Calculated properties

tantalum pentoxide (space group Pmm2, #25), ε_[001] = -0.5%, uniaxial; r2SCAN; lattice parameter along the a axis: 3.842 angstrom; lattice parameter b: 7.356 angstrom; unit-cell edge length c: 6.167 angstrom; theoretical density: 8.420 g/cm^3; avg. NN distance rNN: 1.937 angstrom; shortest bond length from Ta to its first coordination sphere: 1.919 angstrom [observed: unstrained Ta2O5 (α (tetragonal)): density = 8.37 g/cm³ (296 K)]
zirconium silicate (space group I41/amd, #141), -0.75% (001) biaxial strain; PBEsol; lattice parameter along the a axis: 6.568 angstrom; unit-cell edge length c: 6.017 angstrom; theoretical density: 4.691 g/cm^3; avg. NN distance rNN: 1.710 angstrom; shortest bond length from O to its first coordination sphere: 1.630 angstrom; maximum first-shell O–neighbour separation r_max: 1.630 angstrom [observed: unstrained ZrSiO4 (zircon, I41/amd): a = 6.6, c = 5.98 Å, density = 4.65 g/cm³]
C5Ti3VW (space group R3m, #160); PBE; lattice parameter along the a axis: 3.043 angstrom; unit-cell edge length c: 37.34 angstrom; theoretical density: 7.292 g/cm^3; avg. NN distance rNN: 2.142 angstrom; shortest bond length from C to its first coordination sphere: 2.106 angstrom; maximum first-shell C–neighbour separation r_max: 2.176 angstrom
Ge4S2SeTe (space group Pm); rev-vdW-DF2; lattice parameter along the a axis: 4.457 angstrom; lattice parameter b: 3.868 angstrom; unit-cell edge length c: 11.03 angstrom; theoretical density: 4.900 g/cm^3; avg. NN distance rNN: 2.504 angstrom; cell angle beta (conventional cell): 90.31 °
Ag6V6Zn (space group R-3m, #166); PBE; lattice parameter along the a axis: 5.295 angstrom; unit-cell edge length c: 27.07 angstrom
platinum (space group Fm-3m, #225); LDA; lattice parameter along the a axis: 3.889 angstrom [observed: a = 3.92 Å (fcc)]
IrCo5 (space group C2/m), +0.5% uniaxial strain along [100]; PBEsol; lattice parameter along the a axis: 8.333 angstrom; lattice parameter b: 2.536 angstrom; unit-cell edge length c: 6.967 angstrom; theoretical density: 12.10 g/cm^3; avg. NN distance rNN: 2.445 angstrom; shortest bond length from Ir to its first coordination sphere: 2.528 angstrom
Al6NbTi (space group C2/m, #12), at 8 GPa; PBEsol; lattice parameter along the a axis: 9.204 angstrom; lattice parameter b: 3.745 angstrom; unit-cell edge length c: 7.494 angstrom; theoretical density: 4.262 g/cm^3; avg. NN distance rNN: 2.644 angstrom; mean bond length between the Ti site and its 12 nearest neighbours: 2.751 angstrom
CdHgSTe (space group R3m, #160), +0.75% (10-10) biaxial strain; PBEsol; lattice parameter along the a axis: 4.339 angstrom; unit-cell edge length c: 21.62 angstrom; theoretical density: 6.627 g/cm^3; avg. NN distance rNN: 2.616 angstrom; shortest bond length from Te to its first coordination sphere: 2.767 angstrom; maximum first-shell Te–neighbour separation r_max: 2.821 angstrom
Mo3S4Te2, two-dimensional crystal, -0.8% uniaxial strain along the shortest lattice vector; PBEsol; lattice parameter along the a axis: 3.228 angstrom; lattice parameter b: 16.82 angstrom; avg. NN distance rNN: 2.457 angstrom; height difference Δz between the highest and lowest atoms: 3.526 angstrom; shortest bond length from Mo to its first coordination sphere: 2.378 angstrom; maximum first-shell Mo–neighbour separation r_max: 2.703 angstrom
NiAl2 (space group C2/m), -2.25% biaxial strain in the (001) plane; PBEsol; lattice parameter along the a axis: 12.52 angstrom; lattice parameter b: 2.773 angstrom; unit-cell edge length c: 4.523 angstrom; theoretical density: 4.842 g/cm^3; avg. NN distance rNN: 2.444 angstrom; shortest bond length from Ni to its first coordination sphere: 2.435 angstrom
lanthanum gadolinium oxide (space group P3m1, #156), -1% (0001) biaxial strain; PBE; lattice parameter along the a axis: 3.808 angstrom; unit-cell edge length c: 6.140 angstrom; theoretical density: 7.413 g/cm^3; avg. NN distance rNN: 2.355 angstrom; shortest bond length from La to its first coordination sphere: 2.341 angstrom; maximum first-shell La–neighbour separation r_max: 2.626 angstrom